Simulation summary

Li<sub>2</sub>PdP<sub>2</sub>O<sub>7</sub> in Imma, #74 (under uniaxial strain of +0.75% in the [100] direction) was studied in PBE, where its theoretical direct band gap equals 0.953 eV.
zinc blende CdTe (under biaxial strain of +1.2% in the (001) plane) was studied in WC, where its theoretical direct band gap equals 0.561 eV. When unstrained CdTe (zincblende, F-43m) is measured, the band gap is 1.56 eV (300 K).
LiScS<sub>2</sub> (lithium scandium sulfide) in R-3m, #166 (under biaxial strain of -1% in the (0001) plane) was studied in WC, where its theoretical direct band gap equals 2.349 eV.
Within revPBE, BeSc<sub>2</sub>P<sub>2</sub>S in P-6m2, #187 (P = 1.5 GPa) is found to have a theoretical direct band gap of 1.122 eV.
Within HSE06@PBE, Sr<sub>2</sub>BiTaO<sub>6</sub> (strontium bismuth tantalum oxide) in Pmm2, #25 is found to have a theoretical direct band gap of 3.306 eV.
K<sub>3</sub>CuCr<sub>2</sub>O<sub>8</sub> (potassium copper chromium oxide) in P-3m1, #164 was studied in HSE06, where its theoretical direct band gap equals 2.257 eV.
B2 CsBr was studied in rSCAN, where its theoretical direct band gap equals 5.131 eV. When CsBr (Pm-3m) is measured, the band gap is 7.3 eV.
Within HSE06@PBE, Li<sub>2</sub>TaNbSe<sub>6</sub> (lithium tantalum niobium selenide) in R3, #146 is found to have a theoretical direct band gap of 1.106 eV.
Within PBEsol, Li<sub>2</sub>HfF<sub>6</sub> (lithium hafnium fluoride) in P-31m, #162 is found to have a theoretical direct band gap of 7.744 eV.
ordered Mg<sub>0.5</sub>Zn<sub>0.5</sub>O in R-3m, #166 (under biaxial strain of -3% in the (0001) plane) was studied in rev-vdW-DF2, where its theoretical direct band gap equals 2.740 eV. As measured, Mg0.5Zn0.5O (alloy, P63mc) has a band gap of 4.5 eV (film).
Within PBE0@PBE, PbSeO<sub>3</sub> in P2<sub>1</sub>/m, #11 (+1% uniaxial deformation along [100], cell otherwise fixed) is found to have a theoretical direct band gap of 4.690 eV. As measured, unstrained PbSeO3 (P21/m) has a band gap of 3.17 eV.
GaAlO<sub>3</sub> (gallium aluminum oxide) in Pnma, #62 was studied in PBEsol, where its theoretical direct band gap equals 2.768 eV. Experiment gives GaAlO3 (alloy, R-3c) a band gap of 6.45 eV (film, XPS energy-loss onset).
Within r2SCAN, a 2D slab of PbCl<sub>2</sub> (lead chloride) is found to have a theoretical direct band gap of 4.096 eV.
galena (PbS) in Fm-3m, #225 was studied in GW (G₀W₀@PBE), where its theoretical direct band gap equals 0.780 eV. Measurements on it find a smallest direct gap of 0.41 eV (rocksalt, 300 K).
Within HSE06, TlF (thallium fluoride) in Fm-3m, #225 is found to have a theoretical direct band gap of 2.877 eV.
Within PBEsol, LaAlO<sub>3</sub> (lanthanum aluminum oxide) in Imma, #74 (P = 1.5 GPa) is found to have a theoretical direct band gap of 3.766 eV. In experiments on LaAlO3 (R-3c) at ambient pressure, the band gap is 5.6 eV (single crystal, optical measurement).
Within PBEsol, InAl3O6 in R3 is found to have a theoretical direct band gap of 3.732 eV.
Within PBEsol, GaScO<sub>3</sub> (gallium scandium oxide) in R-3, #148 is found to have a theoretical direct band gap of 4.407 eV.
Within HSEsol, CaV<sub>2</sub>O<sub>6</sub> (calcium vanadium oxide) in Fm-3m, #225 is found to have a theoretical direct band gap of 0.819 eV.
Within HSEsol, rhombohedral BaTiO<sub>3</sub> (under uniaxial strain of +3% in the [0001] direction) is found to have a theoretical direct band gap of 4.236 eV. As measured, unstrained BaTiO3 (tetragonal, P4mm) has a smallest direct gap of 3.05 eV (single crystal, 298 K, from k^2 extrapolation, optical absorption edge).
Within GW (G₀W₀@PBEsol), Al<sub>3</sub>BN<sub>4</sub> in P-43m, #215 (ε<sub>biax</sub> = +3.6% in the (001) plane, all other strains zero) is found to have a theoretical direct band gap of 4.380 eV.
Within r2SCAN, Ba<sub>3</sub>ZrTi<sub>2</sub>O<sub>9</sub> (barium zirconium titanium oxide) in P4mm, #99 is found to have a theoretical direct band gap of 2.455 eV.
Within PW91, monoclinic KNaPt4Se3S3 in Cm (-1.6% isotropic strain within the (001) plane) is found to have a theoretical direct band gap of 1.067 eV.
SrO (strontium oxide) in P4/nmm, #129 was studied in LDA, where its theoretical direct band gap equals 3.692 eV. When SrO (Fm-3m) is measured, the smallest direct gap is 5.79 eV (at X, at an unstated temperature, by optical measurements, on a single crystal).